First-principles data

Calculations on inverse spinel MgGa2O4 (Imma) with HSE06@PBE yield a computed smallest direct gap of 4.394 eV.
Calculations on Cu3NbSe3S (R3m) (+2% biaxial strain in the (11-20) plane, other dimensions held) with RPBE yield a computed smallest direct gap of 1.878 eV.
Calculations on silicon dioxide (Pccn) ((100) in-plane biaxial strain of +3%) with rSCAN yield a computed smallest direct gap of 6.107 eV. When unstrained SiO2 (P42/mnm) is measured, the optical gap is 8.75 eV (single crystal, 290 K, optical absorption threshold).
With WC, we obtain for HScO2 (Pmn21) a computed smallest direct gap of 4.507 eV.
Calculations on TaYBr$_7$Cl (P1) ((100) in-plane biaxial strain of +2.4%) with PBE+D3(BJ) yield a computed smallest direct gap of 1.479 eV.
With PBE, we obtain for NbTaLiAgO$_6$ (R3) a computed smallest direct gap of 2.309 eV.
Calculations on Ga$_4$InAs$_5$ (Imm2) ((001) in-plane biaxial strain of -1%) with HSE06 yield a computed smallest direct gap of 0.792 eV. In the lab, Ga0.8In0.2As (alloy, F-43m) shows a band gap of 1.13 eV (film, 300 K, direct, epitaxial single crystal on (100) GaAs, n = 1e17 to 1e18 cm-3, electroreflectance).
Calculations on P-gold monobromide ((001) in-plane biaxial strain of -0.8%) with r2SCAN+D3(BJ) yield a computed smallest direct gap of 1.789 eV.
With HSE06@PBE, we obtain for Zr$_2$PbCaO$_6$ (Amm2) (under 4 GPa pressure) a computed smallest direct gap of 4.318 eV.
Calculations on HfSiC$_2$ (P6$_3$mc) with HSE06@PBE yield a computed smallest direct gap of 1.642 eV.
With PBE, we obtain for Ba2HfS4 (I4/mmm) a computed smallest direct gap of 1.026 eV.
Calculations on elpasolite InKCs$_2$F$_6$ (Fm$\bar{3}$m) ([110]–[001] shear strain: +4.5%) with HSE06@PBE yield a computed smallest direct gap of 7.669 eV.
Calculations on Cd2ZnS2Se (P3m1) with GLLB-SC yield a computed smallest direct gap of 1.494 eV.
With PBE0@PBE, we obtain for tin(IV) sulfide (Fd$\bar{3}$m) (uniaxial ε_[111] = +1.6%, ε$_⊥$ = 0) a computed smallest direct gap of 2.810 eV. Experiment gives unstrained SnS2 (CdI2 type (C6), P-3m1) a smallest direct gap of 2.88 eV (direct transition, optical absorption).
With WC, we obtain for Zn$_3$Cd$_2$S$_3$Se$_2$ (R3m) ((0001) plane strained biaxially by +1.6%, remaining dimensions unchanged) a computed smallest direct gap of 1.320 eV.
Calculations on PbCsClBr$_2$ (P4/mmm) with PBE yield a computed smallest direct gap of 1.760 eV. When PbCsClBr2 (alloy, Pnma) is measured, the band gap is 2.59 eV.